DFT results

Mn₂FeIr₂CoGa₂ (space group No. 115); PBEsol; formation energy from the elements -0.2 eV per atom
Co₂PdSe₄ (space group No. 2), C2/m-type ordering; r²SCAN; electronic density of states near the Fermi level (within about 0.4 eV) 0.490 states/eV per atom
Cr₇Sn (space group No. 200); TM; power reflection coefficient at 589 nm 63.14 %; refractive index n (λ = 589 nm) 3.542; extinction coefficient at 589 nm 4.220; refractive index n (λ = 193 nm) 1.137; extinction coefficient at 193 nm 2.188
In₂Al₃PAs₄ (space group No. 44); HSE06; computed minimum direct band gap 1.929 eV
TaTiPtAl₃ (space group No. 186); PBEsol+DMFT; largest lasting magnetic moment of any d shell in the paramagnetic regime 0.218 μ_B; max. instantaneous d moment 1.633 μ_B; quasiparticle mass enhancement factor m*/mb 1.097
Nb₃Co₂Al₃ (space group No. 189); optB88-vdW; formation energy from the elements -0.3 eV per atom
Cu₂GaAlSe₄ (space group No. 39); r²SCAN; longest center-to-vertex distance in the Ga coordination polyhedron 2.498 angstrom
MgCoFe₂B (space group No. 123); MGGAC; electronic density of states near the Fermi level (within about 0.2 eV) 0.826 states/eV per atom; spin polarization near EF -63.83 %; highest spin magnetic moment among all atomic sites 2.674 μ_B
high-pressure clinoenstatite (MgSiO₃) (space group No. 15), +1% isotropic strain within the (100) plane; rigid-ion Morse (force field); mean in-plane stress σ∥ (positive = tensile) 1.854 GPa
Rb₂ZrClBr₅ (space group No. 107); LAK; median optical transition energy 8.246 eV
V₄Mn₃ (space group No. 166); MACE-MPA-0 (machine-learned potential); isotropic shear modulus μ (Hill approximation) 87.69 GPa; polycrystalline Young's modulus (Hill) 230.4 GPa; elastic stiffness constant C11 303.0 GPa; elastic stiffness constant C12 144.7 GPa; elastic stiffness constant C13 161.0 GPa; elastic stiffness constant C33 316.6 GPa
RhCu₇ (space group No. 187), under 10 GPa; MACE-MPA-0 (machine-learned potential); mean atomic volume 13 Å^3/atom
Al₂B₃N₅ (space group No. 119); PBEsol; elastic stiffness constant C33 578.3 GPa; elastic stiffness constant C44 217.6 GPa; ν_VRH 0.213; Vickers hardness (empirical model) 31.24 GPa; longitudinal wave velocity of the polycrystalline aggregate 12.84 km/s; vt (polycrystal) 7.755 km/s
Ti6Tl2O (space group Fm-3m); r²SCAN; compression modulus 136 GPa
Sc₃Co₂Zn (space group No. 123); HSE06; total magnetic moment per atom 0.1 μ_B/atom
In₃Al₃P₄As₂ (space group No. 156); PBEsol; mean atomic volume 24 Å^3/atom
Pd₂PtNi₃ (space group No. 166); PBEsol; total magnetic moment per atom 0.5 μ_B/atom
K₄Li₂AlGaP₄ (space group No. 23), -0.75% isotropic strain within the (001) plane; r²SCAN; conduction-band effective mass 0.70 mₑ
TaNb₆ (space group No. 139), +1.6% isotropic strain within the (001) plane; r²SCAN; mean atomic volume 18 Å^3/atom
Nb₃NiO₈ (space group No. 8); r2SCAN+rVV10; computed energy band gap 0.0 eV
ZnGaSnBi₃ (space group No. 44), +6.75% shear, axes [001] and [100]; N12; computed energy band gap 0.0 eV
Ta2Se3 (space group P21/m), -3% biaxial strain in the (001) plane; LAK; electronic density of states near the Fermi level (within about 0.2 eV) 0.379 states/eV per atom
CrPt₉Ag₂ (space group No. 123), FM; HSE06; computed energy band gap 0.0 eV
IrNi₃Pt₆Al₂ (space group No. 156); LDA; electronic density of states near the Fermi level (within about 0.4 eV) 1.198 states/eV per atom
Pd₇PbAs₂ (space group No. 139); PBEsol; formation energy from the elements -0.3 eV per atom
Cs₂PuO₂Cl₄ (space group No. 12); PBEsol; cell parameter a 11.80 angstrom; cell length b 7.536 angstrom; cell parameter along the c axis 5.815 angstrom; mass density 4.455 g/cm³; average distance from each atom to its closest neighbor 2.499 angstrom; conventional unit cell angle β 99.71 deg [experiment: a = 11.785, b = 7.693, c = 5.729 Å (single crystal, 100 K, single-crystal X-ray diffraction, on the paper's own axes)]
PbAl₂ZrO₆ (space group No. 155); r²SCAN; reciprocal of the direction-averaged inverse hole effective mass 1.289 mₑ
CaGeTe₂ (space group No. 227); WC; median optical transition energy 3.103 eV
V₂IrNi₂Si₄ (space group No. 156); SCAN+rVV10; formation energy from the elements -0.3 eV per atom
AlSeCl (space group No. 59), under 0.5 GPa; HSE06+D3; longest center-to-vertex distance in the Cl coordination polyhedron 2.353 angstrom; relative change in volume ΔV/V0 -2.407 %
V2CoNiSi2 (space group P-4m2), +1% biaxial strain in the (001) plane; MACE-MPA-0 (machine-learned potential); mean atomic volume 14 Å^3/atom
Sc₃CoIn₂ (space group No. 123), under 15 GPa; PBEsol; electronic density of states near the Fermi level (within about 0.2 eV) 0.593 states/eV per atom; orbital magnetic moment of the most magnetic element 0.021 μ_B; spin polarization near EF 7.35 %